At the PET-OMAD-S (machine-learned potential) level, ordered SrTe<sub>0.25</sub>Se<sub>0.75</sub> (#221) shows a cell volume per atom of 31.4 Å³ per atom.
According to r2SCAN, Cd<sub>2</sub>HgSSe<sub>2</sub> (#119) has a computed band gap of 0.53 eV.
At the PBEsol level, rutile-type OsO<sub>2</sub> shows a ρ<sub>0</sub> × λ (∥ c) of 16.03 10⁻¹⁶ Ω m².
According to PBEsol, rutile RhO<sub>2</sub> (ε<sub>biax</sub> = -1.5% in the (110) plane) has a resistivity ρ at 300 K of 10.2 uOhm cm. Measurements on RhO2 (P42/mnm) find a resistivity of 80 μΩ cm (film, 295 K).
At the PBEsol level, BAlN<sub>2</sub> (#166) shows a cell volume per atom of 6.8 Å³ per atom.
According to PET-OMAD-S (machine-learned potential), CaB6 (Pm-3m) has a ΔE<sub>f</sub> of -0.40 eV atom⁻¹. Experiment gives it a formation enthalpy of -28.6 kcal/mol (298 K).
At the SevenNet-l3i5 (machine-learned potential) level, ZrMoN2 (P-6m2) shows a bulk elastic modulus of 305 GPa.
At the PBEsol level, zinc-blende AlAs (F-43m) (-1.5% uniaxial strain along [110]) shows an aggregate compressional wave velocity V<sub>P</sub> of 5.850 km s⁻¹, a polycrystalline transverse sound velocity of 3.261 km s⁻¹ and a Debye temperature from elastic constants of 381.7 K. Experiment gives unstrained AlAs (F-43m) a longitudinal speed of sound of 5.7 km/s (approximate, derived from GaAs/AlAs superlattice line frequencies with elastic model, along growth axis, Raman folded acoustic phonons). Experiment gives unstrained AlAs (sphalerite, F-43m) a Debye temperature of 417 K.